Simulation summary

Task: estimate the DD-RSH-CAM result for Ca2SnF8 (C2/m, no. 12) (+1.5% shear strain between [010] and [001]).
Answer: theoretical band gap 11.41 eV

Task: estimate the HSE06+D3(BJ) result for AgSeO3 (P-1, no. 2).
Answer: theoretical smallest direct gap 0.887 eV

Q: What does DFT-r2SCAN give for MgCd2HgS4 (I-42m, no. 121) (+1% biaxial strain in the (001) plane)?
A: The strain normal to the (001) plane is -1.484 %.

Q: What does DFT-r2SCAN give for YIn2SbTe6 (Pm, no. 6)?
A: The hole mass (harmonic mean over directions) is 0.352 m_e.

Task: estimate the DFT-r2SCAN result for MgYPt2Si2 (P-3m1, no. 164).
Answer: lattice constant a 4.218 Å, lattice constant c 6.798 Å, density 8.869 g/cm³ and mean distance to the nearest neighbour 2.616 Å

Q: What does PET-OMat-S (machine-learned potential) give for Mn2P (P4/nmm, no. 129) (remark: not the ground state)?
A: The formation energy is -0.49 eV per atom.

Q: What does DFT-HSE06 give for La2NiZn (Amm2, no. 38) (+3% biaxial strain in the (001) plane) (remark: without LO-TO splitting)?
A: The highest zone-center phonon is 160 cm⁻¹.

Task: estimate the DFT-r2SCAN result for Cd3ZnS3Se (Pm, no. 6).
Answer: hole mass (harmonic mean over directions) 0.401 m_e

Q: What does optB88-vdW give for AlInGa2N2As2 (Pm, no. 6) (remark: doubtful: it includes the strain energy of another functional's geometry)?
A: The formation energy is -0.33 eV per atom.

Q: What does PET-OMat-S (machine-learned potential) give for RbMgSbI6 (P312, no. 149) (remark: without LO-TO splitting)?
A: The highest zone-center phonon is 202 cm⁻¹.

Q: What does r2SCAN+D3(BJ) give for MgGeAs2 (Pna2_1, no. 33)?
A: The volume is 24.3 Å³ per atom.

Task: estimate the DFT-HSE06 result for KNbO3 (P4mm).
Answer: volume 13.0 Å³ per atom
As measured, KNbO3 (P4mm) has a volume of 12.98 Å³/atom (diffraction).

Task: estimate the DFT-r2SCAN result for AgTlSe (Pnma) (-0.8% biaxial strain in the (010) plane) (remark: without LO-TO splitting).
Answer: highest zone-center phonon 156 cm⁻¹

Q: What does DFT-PBEsol give for NbWC (P3m1)?
A: The density of states within about 0.2 eV of the Fermi level is 0.356 states/eV per atom, the mean Fermi velocity is 6.372 10⁵ m/s, the shear modulus (Hill average) is 162.6 GPa, the Young's modulus (Hill average) is 409.1 GPa, the elastic constant C11 is 519.5 GPa and the elastic constant C12 is 135.6 GPa.

Q: What does TASK give for Ca6ZrSe8 (Fm-3m, no. 225)?
A: The theoretical band gap is 2.77 eV.

Q: What does DFT-PBEsol give for Y2BiO2 (I4/mmm, no. 139) (+4.5% uniaxial strain along [100])?
A: The volume is 19.9 Å³ per atom.

Q: What does DFT-r2SCAN give for HfZrCu (P4/mmm) (on the lattice of HfTiCu)?
A: The theoretical band gap is 0.00 eV.

Task: estimate the PBEsol+DMFT result for WRu2Ni (I4/mmm, no. 139).
Answer: largest lasting moment of a d shell in the paramagnet 0.128 μB, largest instantaneous moment of a d shell 1.540 μB and mass enhancement of the quasiparticles 1.264

Q: What does DFT-r2SCAN give for AgCuZnSiTe4 (I-4, no. 82) (remark: doubtful)?
A: The electron effective mass is 0.27 electron masses.

Task: estimate the DFT-r2SCAN result for zinc-blende GaSb (F-43m, no. 216).
Answer: lattice constant a 6.132 Å, density 5.517 g/cm³, mean distance to the nearest neighbour 2.655 Å, shortest distance from Sb to its first shell of neighbours 2.655 Å and longest distance from Sb to its first shell of neighbours 2.655 Å
In the lab, it shows a = 6.096 Å (zincblende, 298 K) and a density of 5.614 g/cm³ (zincblende).

Task: estimate the DFT-r2SCAN result for Zn2Hg2Se3Te (P3m1, no. 156).
Answer: density 6.765 g/cm³, mean distance to the nearest neighbour 2.549 Å, lattice constant a 4.253 Å, lattice constant c 14.04 Å and mean distance from the Zn site to its 4 nearest neighbours 2.557 Å

Q: What does DFT-PBEsol give for V2Ga (I4/mmm, no. 139)?
A: The elastic constant C13 is 115.2 GPa, the elastic constant C33 is 264.8 GPa, the elastic constant C44 is 119.2 GPa, the Poisson's ratio (Hill average) is 0.273, the longitudinal speed of sound in a polycrystal is 6.483 km/s and the transverse speed of sound in a polycrystal is 3.624 km/s.

Task: estimate the DFT-PBEsol result for TiWSi (P4/nmm, no. 129) (on the lattice of TiVSi).
Answer: lowest optical phonon at the zone centre (negative if imaginary) 162.7 cm⁻¹

Q: What does DFT-r2SCAN give for MnHfCl6 (R-3, no. 148)?
A: The electron effective mass is 1.26 electron masses.